DFT results

crystal & symmetry & case & functional & result & expt. \\
\hline
orthorhombic MoIrCoNi & Pmmm & +4.5% shear strain between [100] and [001] & DFT (PBEsol) & average nearest-neighbour interatomic distance 2.552 Å; minimum distance from Ir to its nearest neighbors 2.552 Å; longest Ir bond length in the first coordination shell 2.669 Å & - \\
trigonal WMoS$_{2}$Se$_{2}$ & P3m1 & at 1.5 GPa & PBE0@PBE & calculated minimum direct energy gap 2.561 eV & WMoS2Se2 (alloy, P63/mmc): optical gap 1.74 eV (nanostructure, UV-Vis absorbance) \\
NiCu2Zn & P4/mmm & at 4.5 GPa & DFT (PBE) & density of electronic states g(E) within roughly 0.2 eV on either side of the Fermi level 0.272 states/eV per atom; ⟨v$_{F}$⟩ 6.452 10⁵ m/s & - \\
ZnCdW2O6 & R32 & -1.5% biaxial strain in the (0001) plane & DFT (PBEsol) & strain perpendicular to the (0001) plane 2.893 % & - \\